DFT results

Q: What does r2SCAN give for Heusler Co2MnGa in Fm-3m (+1.6% uniaxial strain along [110])?
A: The calculated energy band gap is 0.00 eV.
As measured, unstrained Co2MnGa (L2_1 full Heusler, Fm-3m) has a band gap of 0 eV (metallic, no gap).

Task: estimate the RS-DDH result for ordered Ba0.5Ca0.5Te in R3m, No. 160.
Answer: calculated energy band gap 2.47 eV

Task: estimate the PBEsol result for LaMoNAs in P4/nmm, No. 129 (remark: without LO-TO splitting).
Answer: highest optical phonon frequency at Γ 625 cm-1

Q: What does r2SCAN give for CdHgZn2S4 in R3m, No. 160?
A: The electron effective mass is 0.14 m0.

Task: estimate the PET-MAD-S 1.6 (machine-learned potential) result for Ba2CN2F2 in P-3m1, No. 164.
Answer: elastic constant C44 3.94 GPa and polycrystalline Poisson's ratio ν (Hill average) 0.404

Task: estimate the r2SCAN result for Pd7In in I4/mmm (+1% uniaxial strain along [100]).
Answer: D(E) averaged from about 0.2 eV below to about 0.2 eV above EF 1.167 states/eV per atom, ΔE vs. the undeformed cell 0.303 meV/atom and σ_uniaxial (tensile > 0) 0.574 GPa

Task: estimate the PET-MAD-S 1.6 (machine-learned potential) result for Pb2NH in P-3m1, No. 164.
Answer: formation energy from the elements 0.54 eV per atom

Task: estimate the r2SCAN result for ScGaZnO4 in R3m, No. 160 ((0001)-plane biaxial strain: +1.5%, cell clamped out of plane).
Answer: ΔE vs. the undeformed cell 6.569 meV/atom and mean in-plane stress (negative in compression) 6.003 GPa

Task: estimate the PET-OMat-S+D3(BJ) (machine-learned potential) result for In2Sb2S3Se3 in R3m, No. 160 (biaxial ε∥ = +1%, (0001) plane).
Answer: ΔE vs. the undeformed cell 1.501 meV/atom and mean in-plane stress (negative in compression) 1.006 GPa

Task: estimate the r2SCAN result for AgLiHgSiS4 in I-4 (remark: without LO-TO splitting).
Answer: highest optical phonon frequency at Γ 516 cm-1

Task: estimate the MACE-MPA-0 (machine-learned potential) result for Mn4Co3Ni in P4/mmm.
Answer: arithmetic mean of the Voigt and Reuss shear moduli 93.41 GPa, isotropic Young's modulus in the Voigt–Reuss–Hill (VRH) scheme 236.9 GPa, elastic constant C11 239.9 GPa, elastic constant C12 135.0 GPa, elastic constant C13 133.8 GPa and elastic constant C33 248.8 GPa

Task: estimate the AK13 result for MgSbS2I in C2/m, No. 12.
Answer: ε∞ (isotropic average) 5.885 and long-wavelength index of refraction (isotropic average) 2.426

Q: What does PBEsol give for Mg6Al2N in Fm-3m, No. 225?
A: The electron-phonon resistivity at 300 K is 12.6 μΩ cm.

Task: estimate the WC+SOC result for Au3In in Pmmn (-3% uniaxial strain along [001]).
Answer: D(E) averaged from about 0.2 eV below to about 0.2 eV above EF 0.339 states/eV per atom

Q: What does PBEsol give for Mg2TiGeO6 in R3?
A: The calculated energy band gap is 3.25 eV.

Q: What does r2SCAN give for rocksalt CdO (biaxial ε∥ = -2.25%, (110) plane) (remark: without LO-TO splitting)?
A: The highest optical phonon frequency at Γ is 326 cm-1.
Experiment gives unstrained CdO (rocksalt, Fm-3m) a highest zone-centre phonon of 262 cm⁻¹ (infrared measurements).